Relaxed structures from a DFT study of Re on Pb's site in PbZrO3 (Pbam)

They can include metastable forms and reference structures, such as a clean host or a free molecule. Learned potentials proposed many of the starting structures, and made any amorphous part.

A periodic cell (O96Pb31ReZr32, charge +5), relaxed in r2SCAN:
160
Lattice="0 11.8259 -8.2202 0 -11.8259 -8.2202 -11.8314 0 -8.2202" pbc="T T T"
O -9.455 0.761 -21.708
Re -10.959 1.49 -21.018
O -10.498 -1.837 -20.542
O -10.384 3.143 -20.492
O -11.136 0.625 -19.446
O -5.813 0.069 -18.81
O -11.754 5.896 -18.759
O -11.791 -5.85 -18.687
Zr -10.196 -1.518 -18.53
O -8.643 -0.207 -18.53
Zr -7.453 1.463 -18.508
Zr -10.37 4.368 -18.383
O -11.688 -8.99 -18.297
O -9.111 -3.143 -18.251
O -6.162 -2.783 -18.306
O -5.77 2.871 -18.191
O -8.751 3.007 -18.123
O -11.802 2.942 -18.031
Pb -7.171 -1.455 -16.474
O -10.711 -1.151 -16.515
Pb -4.739 1.498 -16.494
O -7.729 7.023 -16.454
O -10.161 -7.072 -16.431
O -7.74 -4.832 -16.432
Pb -10.092 -4.388 -16.426
O -4.756 -1.185 -16.437
O -7.079 1.111 -16.429
O -1.183 1.183 -16.438
Pb -10.564 1.514 -16.363
Pb -7.592 4.342 -16.407
O -10.094 4.815 -16.447
Pb -10.082 7.403 -16.433
O -9.053 -3.101 -14.663
O -3.1 -3.058 -14.701
O -11.649 2.788 -14.663
O -8.616 -8.638 -14.65
O -6.065 -2.907 -14.573
O -5.721 2.796 -14.634
O -8.685 3.103 -14.639
O -2.741 3.137 -14.591
O -8.997 8.871 -14.641
Zr -10.323 -7.395 -14.492
Zr -1.691 1.444 -14.5
O -11.496 -9.25 -14.417
Zr -4.466 -7.348 -14.401
Zr -7.365 -4.421 -14.382
Zr -10.31 -1.487 -14.406
Zr -4.421 -1.513 -14.392
Zr -7.461 1.444 -14.382
Zr -10.433 4.441 -14.371
Zr -4.522 4.448 -14.379
Zr -7.352 7.379 -14.381
Zr -10.473 10.192 -14.37
Zr -7.342 -10.211 -14.343
O -8.935 0.035 -14.286
O -6.049 -6.032 -14.172
O -3.015 0.003 -14.242
O -5.969 5.878 -14.246
O -3.004 -5.893 -14.006
O -5.954 -0.039 -13.988
O -2.971 5.914 -13.985
O -8.94 5.952 -14.027
O -8.992 -5.985 -13.859
O 0 0.114 -13.905
Pb -10.672 1.412 -12.388
Pb -4.8 1.48 -12.405
O -1.111 1.85 -12.403
Pb -7.696 4.424 -12.379
Pb -1.763 4.543 -12.432
Pb -4.109 7.404 -12.36
Pb -4.706 -10.345 -12.274
O -7.111 -9.955 -12.295
O -4.324 -7.776 -12.33
Pb -1.802 -7.422 -12.339
Pb -7.42 -7.211 -12.344
Pb -10.085 -4.472 -12.253
O -7.569 -4.114 -12.329
O -1.671 -4.015 -12.339
O -10.488 -1.755 -12.332
O -4.522 -1.836 -12.315
Pb -7.061 -1.49 -12.26
O -7.229 1.836 -12.325
O -10.226 4.065 -12.348
O -4.358 4.076 -12.335
Pb -10.057 7.287 -12.286
O -7.551 7.742 -12.327
O -4.619 10.003 -12.322
Pb -4.186 -4.405 -12.204
Pb -1.343 -1.664 -12.215
Pb -7.062 10.292 -12.223
O -8.901 -6.033 -10.767
O -8.869 5.888 -10.657
O -2.913 -5.926 -10.639
O -11.775 0.036 -10.555
O -5.833 0.052 -10.603
O -2.913 5.859 -10.648
O -5.933 -5.916 -10.518
O -2.674 -0.156 -10.47
O -8.841 -0.031 -10.402
O -5.908 5.921 -10.408
Zr -4.492 -7.379 -10.271
Zr -7.356 -4.429 -10.27
Zr -1.426 -4.444 -10.263
Zr -10.28 -1.481 -10.273
Zr -4.322 -1.423 -10.268
Zr -7.452 1.47 -10.26
Zr -1.518 1.587 -10.262
Zr -10.42 4.425 -10.317
Zr -4.498 4.453 -10.299
Zr -7.332 7.349 -10.278
Zr -1.391 7.317 -10.291
Zr -4.379 10.353 -10.264
O -0.32 -2.616 -10.182
O -2.807 -8.756 -10.069
O -9.11 -3.169 -10.062
O -3.189 -3.14 -10.073
O -6.112 -2.822 -10.08
O -2.883 2.946 -10.028
O -8.739 3.065 -10.032
O -3.118 8.721 -10.004
O -0.194 9.013 -10.032
O -5.812 2.883 -9.943
Pb -10.591 1.425 -8.425
Pb -1.335 10.273 -8.399
Pb -1.783 -7.391 -8.292
O -1.166 1.017 -8.292
Pb -4.704 1.533 -8.262
Pb -7.555 4.373 -8.323
Pb -4.174 7.462 -8.253
O -4.13 -7.033 -8.221
O -1.727 -4.753 -8.216
Pb -4.199 -4.332 -8.167
Pb -7.084 -1.521 -8.184
Pb -1.273 -1.514 -8.173
O -4.691 -1.179 -8.229
O -10.592 -1.065 -8.169
O -7.216 1.144 -8.175
Pb -1.711 4.404 -8.206
O -4.165 4.766 -8.224
O -1.747 7.02 -8.232
O -6.039 -2.912 -6.465
O -3.14 -3.105 -6.351
O -0.151 -2.87 -6.362
O -5.718 2.796 -6.419
O -2.766 3.094 -6.42
O -0.187 8.991 -6.405
Zr -1.393 -4.47 -6.156
Zr -1.556 1.438 -6.2
Zr -1.49 7.337 -6.175
Zr -4.41 -1.469 -6.146
O -3.025 0.025 -6.043
O -0.078 5.857 -6.002
O -0.067 -6.075 -5.9
O -6.099 -0.104 -5.879
O -0.033 -0.032 -5.846
O -1.624 -4.091 -4.103
Pb -1.144 -1.516 -4.122
O -1.348 1.778 -4.144
O -2.868 -0.091 -2.144
Zr -1.54 1.471 -2.1

A periodic cell (O48Pb15ReZr16, charge +5), relaxed in r2SCAN with forces of up to 0.46 eV/Å left:
80
Lattice="-5.9157 0 8.2202 5.9157 0 8.2202 0 11.8259 0" pbc="T T T"
Zr -1.415 7.376 2.021
O -0.259 9.11 1.977
O -0.023 5.886 2.394
O 0.225 0.399 2.712
O 0.361 2.989 2.758
O 2.323 1.534 4.082
Re 0.619 1.637 4.098
O -1.513 1.741 4.105
Pb -1.519 4.632 4.107
Pb 1.703 7.449 4.103
O -1.664 7.782 4.106
Pb -1.189 10.077 4.103
O 1.379 10.056 4.104
O 0.383 3.01 5.412
O 0.232 0.414 5.497
O 2.897 5.944 5.708
O -0.024 5.886 5.817
O -2.989 5.979 5.751
Zr 4.324 1.489 6.102
Zr 1.574 10.357 6.149
Zr -1.718 1.452 6.168
Zr -1.416 7.376 6.189
O -0.259 9.111 6.234
O 3.14 11.682 6.241
O -2.937 11.767 6.232
Zr 1.563 4.588 6.283
O -2.855 3.073 6.386
O 3.121 3.164 6.404
O -3.162 8.772 6.401
O 2.736 8.758 6.433
Pb -4.732 1.365 7.96
O -1.158 1.445 8.129
Pb 4.413 4.223 8.059
O -4.33 4.846 8.226
O 1.588 4.847 8.206
O -1.755 7.104 8.225
O 4.158 7.1 8.205
Pb -4.156 7.5 8.153
Pb 4.563 10.293 8.16
O 1.073 10.684 8.163
O 4.761 1.423 8.3
Pb 1.756 7.503 8.277
Pb -1.348 10.283 8.27
O -4.846 10.68 8.263
Pb -1.501 4.204 8.372
Pb 1.182 1.363 8.472
O 0.014 3.05 9.978
O 3.059 3.073 10.035
O -2.796 3.162 10.027
O -3.18 8.755 9.999
O 2.754 8.769 10.032
Zr -4.357 4.582 10.146
O -0.28 9.088 10.136
O -2.777 11.679 10.181
O 2.977 11.77 10.198
Zr -1.598 1.485 10.338
Zr 4.199 1.456 10.259
Zr 1.492 4.466 10.287
Zr -1.453 7.372 10.284
Zr 1.455 10.331 10.257
Zr -4.343 10.355 10.277
O 0.163 0.272 10.359
O -0.057 5.924 10.504
O -3.02 5.941 10.722
O 2.929 5.976 10.682
Pb 1.204 1.4 12.325
O -1.07 1.825 12.328
O 1.313 4.116 12.326
Pb -1.197 4.455 12.324
Pb 1.788 7.354 12.323
O -1.707 7.858 12.325
Pb -1.254 10.195 12.326
O 1.262 10.285 12.324
O -0.06 5.923 14.15
O 0.168 0.272 14.289
Zr 1.492 4.466 14.363
Zr -1.453 7.375 14.366
Zr 1.454 10.332 14.391
O -0.282 9.092 14.51
O 0.016 3.049 14.682

A periodic cell (O48Pb15ReZr16, charge -2, atomic moments summing to 0.9 μB), relaxed in r2SCAN with forces of up to 0.16 eV/Å left:
80
Lattice="-5.9157 0 8.2202 5.9157 0 8.2202 0 11.8259 0" pbc="T T T"
O -0.249 9.088 1.866
Zr 1.411 4.488 2.081
Zr -1.436 7.409 2.066
O 0.003 3.003 2.158
O 0.128 6.104 2.228
Re 1.603 1.516 2.31
O 0.093 0.094 2.475
Pb 1.785 7.445 3.967
O -1.702 1.754 4.113
Pb -1.798 4.36 4.066
O -1.631 7.775 4.13
O 1.274 9.927 4.125
O 1.684 4.332 4.16
Pb -1.152 10.373 4.169
O -2.845 5.815 5.85
O 0.013 11.806 5.941
O 3.173 5.714 6.027
O 3.115 11.675 6.049
Zr -1.442 1.442 6.08
Zr 1.415 4.415 6.145
O 0.052 5.953 6.142
Zr -4.369 10.319 6.131
Zr 1.558 10.399 6.123
O -2.804 11.639 6.058
Zr 4.364 1.483 6.157
Zr -1.414 7.367 6.164
O -3.209 8.631 6.345
O 2.746 8.689 6.387
O -0.223 9.028 6.382
O 0.026 2.942 6.531
O 2.96 2.924 6.535
O -2.838 3.038 6.463
Pb -4.486 1.331 7.865
Pb -1.738 4.384 8.066
Pb 4.124 4.405 8.091
Pb -1.175 10.369 8.133
O 4.752 1.127 8.201
Pb 1.181 1.578 8.24
O -4.18 4.782 8.239
O 1.75 4.807 8.241
O -1.789 7.108 8.227
O 4.179 7.115 8.243
Pb -4.199 7.415 8.233
Pb 1.734 7.45 8.184
Pb 4.669 10.344 8.188
O -4.681 10.6 8.218
O 1.208 10.61 8.207
O -1.26 1.121 8.254
O 0.112 2.891 10.031
O 3.029 2.993 9.971
O 2.732 8.685 10.051
O -0.199 9.024 10.062
O -2.914 3.06 10.239
O -3.225 8.665 10.17
Zr -1.576 1.438 10.293
Zr 4.415 1.493 10.26
Zr 1.434 4.455 10.264
Zr -1.396 7.396 10.269
Zr -4.408 10.391 10.293
Zr 1.545 10.354 10.267
O 3.029 11.752 10.344
O 0.061 5.973 10.44
O -2.898 5.899 10.596
O 0.047 0.011 10.654
O 3.048 5.843 10.654
O -2.878 11.7 10.761
Pb 1.162 1.478 12.266
O 1.66 4.08 12.336
Pb -1.8 4.488 12.295
O -1.632 7.652 12.346
O 1.405 9.95 12.319
O -1.268 1.851 12.353
Pb 1.803 7.39 12.363
Pb -1.192 10.421 12.352
O 0.031 11.809 13.953
O 0.177 6.09 14.258
Zr 1.399 4.449 14.388
Zr -1.423 7.39 14.388
O -0.061 3.07 14.57
O -0.212 9.04 14.61

A periodic cell (O48Pb15ReZr16, charge +2, atomic moments summing to 2.8 μB), relaxed in r2SCAN with forces of up to 0.18 eV/Å left:
80
Lattice="-5.9157 0 8.2202 5.9157 0 8.2202 0 11.8259 0" pbc="T T T"
Zr -1.399 7.364 2.033
O -0.283 9.129 1.961
Zr 1.48 4.42 2.075
O 0.097 5.965 2.259
O -0.011 2.974 2.404
O 0.352 0.416 2.615
O -1.537 1.502 4.102
Re 0.477 1.897 4.101
O 1.829 3.571 4.102
Pb -1.818 4.501 4.095
Pb 1.733 7.46 4.108
O -1.653 7.735 4.103
O 1.348 9.985 4.101
Pb -1.16 10.18 4.104
O 0.352 0.416 5.59
O 2.991 5.797 5.685
O -0.013 2.974 5.799
O -2.901 5.856 5.827
O 0.102 5.97 5.941
Zr 4.356 1.446 6.147
Zr 1.479 4.416 6.129
Zr 1.538 10.43 6.12
Zr -1.57 1.404 6.221
Zr -1.394 7.363 6.174
O -0.284 9.128 6.244
Zr -4.399 10.299 6.168
O 3.208 11.597 6.164
O -2.846 11.675 6.224
O -2.874 2.952 6.443
O -3.197 8.655 6.369
O 2.69 8.698 6.361
O 3.105 3.011 6.517
Pb -4.659 1.347 7.947
Pb 4.588 10.262 8.139
O -1.107 1.194 8.189
O 4.808 1.182 8.237
Pb -1.791 4.303 8.189
Pb 4.117 4.302 8.233
O 1.726 4.736 8.168
O -1.779 7.086 8.231
O 4.141 7.089 8.191
Pb -4.183 7.449 8.229
Pb 1.732 7.457 8.199
O -4.792 10.621 8.25
O 1.128 10.624 8.173
O -4.184 4.742 8.255
Pb -1.321 10.267 8.296
Pb 1.259 1.353 8.475
O -2.797 3.024 9.917
O 3.047 2.954 9.982
O 2.732 8.668 10.038
O 0.104 2.89 10.08
O -3.221 8.703 10.061
O -0.254 9.036 10.128
Zr 4.346 1.405 10.203
O -2.715 11.602 10.249
O 3.064 11.68 10.203
Zr -1.559 1.441 10.279
Zr 1.392 4.453 10.262
Zr -1.457 7.354 10.292
Zr 1.515 10.295 10.261
Zr -4.377 10.427 10.304
O 0.21 0.164 10.447
O 0.011 5.948 10.445
O 3.009 5.858 10.593
O -2.935 5.806 10.745
Pb 1.15 1.476 12.318
O -1.31 1.7 12.324
O 1.611 4.101 12.322
Pb -1.694 4.369 12.31
Pb 1.811 7.344 12.345
O -1.672 7.819 12.322
O 1.346 10.077 12.323
Pb -1.192 10.228 12.334
O 0.212 0.169 14.194
O 0.035 5.968 14.2
Zr 1.395 4.447 14.379
Zr -1.456 7.348 14.352
O -0.263 9.046 14.505
O 0.093 2.901 14.575

A periodic cell (O48Pb15ReZr16, charge +2, atomic moments summing to 2.8 μB), relaxed in r2SCAN with forces of up to 0.16 eV/Å left:
80
Lattice="-5.9157 0 8.2202 5.9157 0 8.2202 0 11.8259 0" pbc="T T T"
O -0.246 9.082 1.946
O 0.272 2.659 2.03
Zr 1.481 4.448 2.075
Zr -1.409 7.388 2.058
O -0.027 5.859 2.314
O 0.024 0.12 2.661
Re 0.629 1.694 3.812
O -1.27 1.921 4.096
Pb -1.766 4.632 4.112
O -1.659 7.728 4.138
O 1.329 9.972 4.144
Pb -1.195 10.227 4.084
O 1.39 3.55 4.218
Pb 1.74 7.445 4.196
O 0.397 0.512 5.528
O 2.986 5.817 5.758
O -2.904 5.875 5.898
O 0.075 5.999 5.973
Zr 1.568 10.458 6.13
O 3.21 11.65 6.115
O -2.751 11.731 6.094
Zr 4.375 1.512 6.15
Zr 1.426 4.421 6.19
Zr -1.403 7.417 6.206
Zr -4.332 10.409 6.187
Zr -1.479 1.512 6.257
O -0.286 9.178 6.32
O -3.19 8.694 6.409
O 2.703 8.729 6.384
O -2.86 2.981 6.475
O 3.04 3.006 6.56
O -0.02 3.051 6.742
Pb -4.647 1.527 8.126
Pb 4.671 10.318 8.143
O -1.171 1.023 8.239
O 4.773 1.124 8.238
Pb 1.222 1.605 8.243
Pb -1.675 4.372 8.205
Pb 4.147 4.439 8.185
O 1.768 4.856 8.241
O 4.131 7.09 8.229
Pb -4.172 7.486 8.206
Pb 1.722 7.494 8.238
O 1.133 10.673 8.19
O -4.279 4.74 8.29
O -1.777 7.122 8.26
Pb -1.266 10.303 8.262
O -4.742 10.683 8.266
O 0.163 2.858 10.02
O -2.778 3.078 10.005
O 3.1 3.069 10.011
O -3.185 8.736 10.081
O 2.741 8.705 10.094
O -0.183 8.981 10.115
Zr 4.268 1.449 10.155
Zr -1.556 1.477 10.307
Zr 1.418 4.483 10.299
Zr -1.459 7.42 10.318
Zr -4.379 10.386 10.334
Zr 1.497 10.36 10.264
O 2.986 11.776 10.394
O -2.994 0.045 10.495
O -0.087 5.878 10.52
O 0.027 0.021 10.669
O 2.969 5.91 10.669
O -2.991 5.835 10.798
Pb 1.153 1.496 12.309
Pb -1.537 4.587 12.328
Pb 1.786 7.5 12.342
O -1.287 1.83 12.35
O 1.574 4.106 12.354
O -1.67 7.768 12.36
O 1.395 10.034 12.357
Pb -1.141 10.383 12.409
O 0.147 0.106 14.081
O -0.022 5.93 14.203
Zr 1.427 4.464 14.406
Zr -1.439 7.408 14.387
O -0.211 9.052 14.583
O 0.11 2.89 14.665

A periodic cell (O48Pb15ReZr16, charge +4, atomic moments summing to 0.9 μB), relaxed in r2SCAN with forces of up to 0.45 eV/Å left:
80
Lattice="-5.9157 0 8.2202 5.9157 0 8.2202 0 11.8259 0" pbc="T T T"
O 0.012 3.032 1.638
O -0.214 9.143 1.948
Zr -1.378 7.362 2.043
O 0.07 5.941 2.375
O 0.178 0.319 2.679
Re 1.454 0.723 4.103
O -1.749 1.968 4.099
O 1.516 2.444 4.104
Pb -1.687 4.516 4.098
Pb 1.74 7.254 4.098
O -1.631 7.795 4.099
Pb -1.303 10.211 4.08
O 1.308 10.323 4.1
O 2.738 0.212 5.533
O 0.177 0.316 5.523
O 2.897 5.855 5.619
O -2.94 5.939 5.793
O 0.067 5.937 5.828
O -2.972 0.058 6.043
Zr -1.557 1.565 6.113
Zr -1.381 7.361 6.153
Zr 1.505 10.245 6.187
Zr -4.363 10.4 6.154
O -3.098 8.78 6.341
O -0.202 9.127 6.268
Zr 1.478 4.452 6.356
O 2.865 8.831 6.388
O -2.844 3.1 6.522
O 3.101 3.105 6.476
O 0.016 3.029 6.564
Pb -4.12 7.507 8.072
Pb 4.713 10.374 8.08
O -1.237 1.108 8.214
O 4.679 1.111 8.2
Pb -4.7 1.556 8.208
Pb 1.197 1.553 8.21
Pb -1.585 4.321 8.169
O -4.259 4.913 8.178
O 1.673 4.914 8.239
O -1.734 7.088 8.197
O 4.181 7.084 8.222
O 1.224 10.729 8.153
Pb 4.318 4.333 8.264
Pb -1.201 10.347 8.335
O -4.703 10.73 8.266
Pb 1.786 7.501 8.353
O -2.832 3.09 9.928
O 3.063 3.093 9.898
O 0.148 2.853 9.999
O -3.051 8.839 10.027
O -0.072 8.903 9.98
Zr -4.438 4.452 10.061
O 2.803 8.765 10.098
Zr -4.408 10.254 10.231
Zr -1.485 1.55 10.299
Zr 4.36 1.566 10.308
Zr 1.465 4.464 10.3
Zr -1.399 7.397 10.281
Zr 1.556 10.411 10.264
O 2.999 0.012 10.374
O -0.048 5.855 10.523
O -0.151 11.705 10.481
O 2.983 5.936 10.624
O -3.013 5.862 10.783
O -3.177 0.208 10.891
O -1.178 1.837 12.318
O 1.646 4.005 12.319
Pb -1.476 4.65 12.331
Pb 1.807 7.502 12.3
O -1.569 7.726 12.32
O 1.347 10.102 12.32
Pb -1.16 10.4 12.311
Pb 1.326 1.548 12.366
O -0.074 5.83 14.115
O -0.17 11.688 14.155
Zr -1.49 1.549 14.343
Zr 1.469 4.474 14.341
Zr -1.398 7.404 14.36
O 0.187 2.813 14.6
O -0.065 8.893 14.658

A periodic cell (O96Pb31ReZr32, charge +4, atomic moments summing to 0.9 μB), relaxed in r2SCAN:
160
Lattice="0 11.8259 -8.2202 0 -11.8259 -8.2202 -11.8314 0 -8.2202" pbc="T T T"
O -9.073 0.186 -21.996
O -11.626 0.257 -21.954
O -10.445 -1.555 -20.55
Re -10.351 0.683 -20.55
O -10.291 2.398 -20.552
O -9.071 0.187 -19.106
O -11.625 0.258 -19.146
O -6.029 -0.079 -18.825
O -11.763 5.901 -18.751
Zr -7.415 1.535 -18.516
Zr -10.367 -1.597 -18.439
Zr -10.367 4.402 -18.293
O -11.699 -8.984 -18.203
O -9.021 -3.029 -18.245
O -6.07 -2.905 -18.19
O -5.744 2.803 -18.248
O -8.714 3.101 -18.21
O -11.795 2.958 -18.117
Pb -10.657 -10.328 -16.485
O -10.091 -6.984 -16.478
O -10.653 -1.107 -16.478
O -7.194 1.138 -16.475
O -7.749 -4.856 -16.433
Pb -10.079 -4.411 -16.442
Pb -7.09 -1.552 -16.419
O -4.723 -1.183 -16.437
O -1.157 1.025 -16.414
Pb -10.657 1.499 -16.399
Pb -4.688 1.519 -16.414
Pb -7.522 4.343 -16.352
O -10.093 4.845 -16.404
O -7.75 6.972 -16.448
Pb -10.077 7.415 -16.437
O -11.795 -8.869 -14.765
O -2.866 3.002 -14.764
O -8.713 -8.724 -14.669
O -9.083 -3.138 -14.652
O -11.7 2.844 -14.681
O -5.776 2.831 -14.678
Zr -10.367 -7.425 -14.589
O -3.165 -3.119 -14.619
O -6.115 -2.868 -14.623
O -8.698 3.119 -14.615
O -9.02 8.798 -14.633
O -0.239 -2.709 -14.475
Zr -7.413 -10.291 -14.365
Zr -4.478 -7.375 -14.402
Zr -7.376 -4.451 -14.374
Zr -10.3 -1.492 -14.38
Zr -4.355 -1.459 -14.393
Zr -7.472 1.447 -14.394
Zr -4.489 4.429 -14.386
Zr -7.329 7.349 -14.371
Zr -10.366 10.231 -14.442
O -2.815 -0.114 -14.271
Zr -1.537 1.538 -14.328
Zr -10.433 4.422 -14.336
O -5.976 5.837 -14.255
O -8.883 -0.019 -14.225
O -5.997 -5.989 -14.148
O -11.761 -5.925 -14.133
O -5.903 -0.002 -14.057
O -11.83 5.935 -14.148
O -2.959 -5.926 -14
O -11.819 0.007 -14.037
O -8.934 5.943 -13.963
O -2.925 5.862 -14.042
O -8.946 -6.011 -13.862
Pb -4.736 -10.3 -12.328
O -7.102 -9.932 -12.33
O -4.303 -7.815 -12.33
Pb -1.795 -7.424 -12.329
Pb -7.43 -7.224 -12.33
Pb -10.124 -4.532 -12.332
Pb -4.162 -4.407 -12.335
O -7.54 -4.103 -12.33
O -1.708 -4.011 -12.331
O -10.489 -1.778 -12.331
O -4.551 -1.827 -12.331
Pb -1.361 -1.59 -12.338
Pb -7.064 -1.477 -12.335
Pb -10.663 1.353 -12.328
Pb -4.758 1.483 -12.324
O -7.243 1.821 -12.331
O -1.696 1.915 -12.331
O -10.253 4.04 -12.33
O -4.281 4.04 -12.331
Pb -7.676 4.392 -12.328
Pb -1.769 4.502 -12.329
Pb -10.056 7.262 -12.332
Pb -4.07 7.422 -12.331
O -7.505 7.724 -12.331
O -4.628 9.972 -12.331
Pb -7.111 10.357 -12.33
O -8.947 -6.01 -10.799
O -2.96 -5.926 -10.661
O -8.936 5.943 -10.7
O -11.821 0.008 -10.625
O -5.907 -0.004 -10.606
O -2.925 5.863 -10.621
O -5.998 -5.989 -10.512
O -0.001 -5.893 -10.513
O -2.827 -0.103 -10.39
O -8.891 -0.014 -10.436
O -5.978 5.835 -10.406
Zr -1.548 -10.384 -10.27
Zr -4.478 -7.372 -10.26
Zr -1.456 -4.472 -10.277
Zr -7.376 -4.45 -10.287
Zr -10.302 -1.494 -10.281
Zr -4.356 -1.462 -10.27
Zr -7.474 1.445 -10.267
Zr -1.537 1.537 -10.334
Zr -10.434 4.423 -10.325
Zr -4.489 4.43 -10.275
Zr -7.33 7.349 -10.289
Zr -1.382 7.346 -10.27
Zr -4.413 10.339 -10.287
O -0.236 -2.715 -10.179
O -3.146 8.713 -10.063
O -0.2 9.024 -10.075
O -2.808 -8.771 -10.005
O -9.084 -3.137 -10.009
O -3.162 -3.116 -10.037
O -6.114 -2.87 -10.035
O -5.771 2.826 -9.994
O -8.696 3.122 -10.05
O -2.863 3.005 -9.9
Pb -7.524 4.343 -8.307
Pb -4.183 7.472 -8.256
Pb -1.357 10.345 -8.32
Pb -1.744 -7.482 -8.223
O -4.207 -7.032 -8.233
O -1.716 -4.731 -8.227
Pb -4.184 -4.355 -8.185
Pb -7.088 -1.552 -8.241
O -4.725 -1.179 -8.225
O -10.656 -1.109 -8.183
O -1.157 1.026 -8.248
O -7.194 1.142 -8.187
Pb -4.687 1.515 -8.248
Pb -1.741 4.341 -8.219
O -4.207 4.793 -8.209
O -1.716 7.099 -8.214
Pb -1.356 -1.484 -8.119
O -6.067 -2.907 -6.474
O -3.143 -3.111 -6.381
O -0.198 -2.803 -6.368
O -5.744 2.802 -6.412
O -2.808 3.055 -6.438
Zr -1.382 -4.481 -6.172
Zr -4.412 -1.487 -6.153
Zr -1.546 1.442 -6.171
Zr -1.455 7.352 -6.164
O -2.956 -0.048 -6.092
O -6.031 -0.081 -5.838
O -1.643 -4.107 -4.111
Pb -1.157 -1.535 -4.11
O -1.377 1.797 -4.111
O -2.958 -0.048 -2.13

A periodic cell (O48Pb15ReZr16, charge +4, atomic moments summing to 0.9 μB), relaxed in r2SCAN with forces of up to 0.22 eV/Å left:
80
Lattice="-5.9157 0 8.2202 5.9157 0 8.2202 0 11.8259 0" pbc="T T T"
Zr -1.417 7.373 2.033
O -0.27 9.118 1.961
O 0.009 5.916 2.299
O 0.181 0.362 2.644
O 0.313 2.973 2.704
O 2.315 1.525 4.108
Re 0.61 1.627 4.108
O -1.521 1.735 4.107
Pb -1.694 4.485 4.107
Pb 1.686 7.455 4.108
O -1.651 7.775 4.107
O 1.365 10.036 4.106
Pb -1.18 10.122 4.106
O 0.311 2.969 5.516
O 0.18 0.359 5.571
O 2.907 5.864 5.649
O -3.006 5.998 5.789
O 0.009 5.915 5.911
Zr 4.323 1.482 6.096
Zr 1.55 10.386 6.142
Zr -1.661 1.44 6.196
Zr -1.417 7.372 6.181
O 3.157 11.653 6.212
O -2.935 11.787 6.231
Zr 1.516 4.541 6.283
O -0.267 9.116 6.253
O -2.778 3.12 6.388
O 3.127 3.147 6.392
O 2.708 8.729 6.42
O -3.152 8.782 6.436
Pb -4.735 1.36 7.955
Pb 4.28 4.247 8.137
O -1.164 1.417 8.172
O -4.232 4.805 8.221
O 1.687 4.806 8.213
O -1.772 7.071 8.244
O 4.142 7.07 8.19
Pb -4.168 7.513 8.157
Pb 4.572 10.291 8.162
O 1.089 10.669 8.168
O 4.753 1.413 8.263
Pb -1.632 4.237 8.301
Pb 1.746 7.516 8.275
Pb -1.342 10.288 8.269
O -4.829 10.671 8.265
Pb 1.181 1.361 8.48
O 0.079 2.98 10.03
O -2.791 3.143 10.039
O 3.137 3.119 10.046
O -3.208 8.729 10.013
O 2.762 8.78 10
O -0.27 9.06 10.131
Zr 4.253 1.44 10.238
Zr -4.399 4.542 10.152
O -2.76 11.652 10.222
O 2.983 11.784 10.203
Zr -1.594 1.48 10.34
Zr 1.447 4.46 10.3
Zr -1.473 7.38 10.29
Zr 1.471 10.341 10.261
Zr -4.366 10.384 10.29
O 0.162 0.228 10.369
O -0.068 5.912 10.566
O 2.913 5.995 10.647
O -3.008 5.865 10.785
Pb 1.204 1.436 12.329
O -1.071 1.774 12.328
O 1.544 4.093 12.327
Pb -1.361 4.525 12.331
Pb 1.784 7.337 12.326
O -1.733 7.861 12.327
Pb -1.256 10.22 12.327
O 1.279 10.236 12.326
O -0.072 5.909 14.089
O 0.162 0.228 14.283
Zr 1.448 4.459 14.356
Zr -1.473 7.381 14.364
Zr 1.471 10.341 14.392
O -0.268 9.059 14.523
O 0.08 2.978 14.623
